Simulation summary

Crystal & Symmetry & Case & Theory & Result & expt. \\
\hline
WMo2Te4S2 & P3m1 & - & r²SCAN+rVV10 & formation energy -0.4 eV per atom & - \\
orthorhombic IrPdAgO$_4$ & Imma, orthorhombic & - & r2SCAN & electrons per atom (filled shells, Ag 4d) 9.8; band centre from the Fermi level (filled shells, Ag 4d) -2.52 eV; electrons per atom (filled shells, Pd 4d) 8.5; band centre from the Fermi level (filled shells, Pd 4d) -2.47 eV; electrons per atom (filled shells, Ir 5d) 6.5; band centre from the Fermi level (filled shells, Ir 5d) -3.92 eV & - \\
orthorhombic RbBF$_4$ & Cmcm, orthorhombic & - & r2SCAN & volume 18 Å³ per atom & RbBF4 (Pnma): volume = 15.61 Å³/atom (diffraction) \\
tetragonal Pd$_5$MgYSi$_2$ & P4/mmm, tetragonal & - & r2SCAN & calculated band gap 0.0 eV & - \\
tetragonal Zn$_2$Pd$_2$Ca & I4/mmm, tetragonal & - & r2SCAN & plasma frequency 4.85 eV; rms Fermi velocity 6.43 ×10⁵ m/s; resistivity times mean free path 15.5 ×10⁻¹⁶ Ω m²; lowest plasma frequency 4.62 eV; highest plasma frequency 5.29 eV; resistivity times mean free path along best axis 13.2 ×10⁻¹⁶ Ω m² & - \\
monoclinic NbRbF$_5$ & C2/c, monoclinic & - & r2SCAN & electron mass (along c) 1.8 m_e & - \\
rhombohedral Cu$_2$Tl$_2$RbBr$_7$ & R32, rhombohedral & - & r²SCAN+rVV10 & calculated band gap 0.0 eV & - \\
Ba2Rh2In3 & C2/m & - & r2SCAN & permittivity at 633 nm (ε1) 0.12; permittivity at 633 nm (ε2) 14 & - \\
hexagonal AlZr$_5$Sb$_3$ & P6$_3$/mcm, hexagonal & - & r2SCAN & interband ε2 (0.5 eV) 60; interband ε2 (0.75 eV) 49; interband ε2 (1 eV) 44; interband ε2 (1.25 eV) 34; interband ε2 (1.5 eV) 31; interband ε2 (2 eV) 20 & - \\
CdC5ONH5Cl2 & C2/c & - & r²SCAN+SOC & valence spin splitting 0.00 meV; valence spin splitting coefficient α 0.00 eV Å; conduction spin splitting 0.00 meV; conduction spin splitting coefficient α 0.00 eV Å & - \\
tetragonal CuFe$_2$La$_5$ & I4/mcm, tetragonal & - & r2SCAN & electrons per atom (filled shells, La 5d) 2.4; band centre from the Fermi level (filled shells, La 5d) -1.37 eV; electrons per atom (filled shells, La 4f) 0.2; band centre from the Fermi level (filled shells, La 4f) -0.97 eV; electrons per atom (filled shells, Fe 3d) 6.7; band centre from the Fermi level (filled shells, Fe 3d) -2.31 eV & - \\
MgRuPdSn & F-43m & 119Sn Mössbauer spectrum & r2SCAN & isomer shift against CaSnO3 or SnO2 (Sn) 1.26 mm/s; quadrupole splitting (Sn) 0.00 mm/s & - \\
orthorhombic SnCdK$_2$ & Cmcm, orthorhombic & - & r2SCAN & bulk over shear modulus 1.70; longitudinal sound speed 2.83 km/s; transverse sound speed 1.63 km/s; mean sound speed 1.81 km/s; Debye temperature 160 K; minimum lattice thermal conductivity 0.30 W/(m K) & - \\
orthorhombic Zn$_3$CaBa$_3$ & Cmcm, orthorhombic & - & r2SCAN & permittivity at 633 nm (ε1) -8.8; permittivity at 633 nm (ε2) 9.2 & - \\
Ca4MgNi3Si8O24 & C2 & - & r²SCAN+U & field gradient Vzz (Mg) 0.34 ×10²¹ V/m²; field gradient's asymmetry (Mg) 0.90; quadrupole coupling size (Mg) 1.63 MHz; highest NQR line (Mg) 0.438 MHz & - \\
KThCu2P2 & P-3m1 & - & r2SCAN & absorption of a small sphere in water (400 to 700 nm) 12 μm²/μm³; absorption of a small sphere in water (700 to 1350 nm) 3.3 μm²/μm³ & - \\
orthorhombic GeH$_3$Cl & Cmc2$_1$, orthorhombic & - & r²SCAN+rVV10 & elastic constant (C44) 4.2 GPa; elastic constant (C55) 6.7 GPa; elastic constant (C66) 2.9 GPa & - \\
monoclinic NbTe$_3$O$_9$ & Cc, monoclinic & - & r2SCAN & electron density of states mass 1.8 m_e; effective density of conduction states at 300 K 6e+19 per cm³; distance to the next conduction band of its spin 2.09 eV; hole mass 3.0 m_e; hole density of states mass 2.7 m_e; effective density of valence states at 300 K 1.1e+20 per cm³ & - \\
tetragonal IrRh$_5$La$_8$ & I-4, tetragonal & - & r2SCAN & electrons per atom (filled shells, Ir 5d) 8.0; band centre from the Fermi level (filled shells, Ir 5d) -2.45 eV & - \\
α-VLi$_7$N$_4$ & - & - & r2SCAN & shear modulus 68.6 GPa; Young's modulus 161 GPa; Poisson ratio 0.18; density 2.37 g/cm³; hydrostatic bulk modulus 83.2 GPa; universal anisotropy index 0.98 & VLi7N4 (fluorite superstructure, P-43n): density = 2.33 g/cm³ (X-ray diffraction) \\
NbIrGe & Pnma & - & r2SCAN & formation energy -0.6 eV per atom & - \\
monoclinic PtAc$_2$SrO$_6$ & P2$_1$/c, monoclinic & - & r2SCAN & volume 15 Å³ per atom & - \\
orthorhombic SnEu$_2$S$_4$ & Pbam, orthorhombic & - & r²SCAN+rVV10 & resistivity times mean free path along worst axis 163 ×10⁻¹⁶ Ω m² & - \\
orthorhombic Ni$_2$MgCa$_2$ & Immm, orthorhombic & - & r2SCAN & mean Bader charge (Ca) 1.26 e; mean Bader charge (Mg) 1.07 e; mean Bader charge (Ni) -1.79 e & - \\